4H-Ag (P63/mmc); GFN1-xTB (tight binding); mean atomic volume: 18.9 Å³ per atom; vs measured: volume 18.04 Å³/atom (diffraction)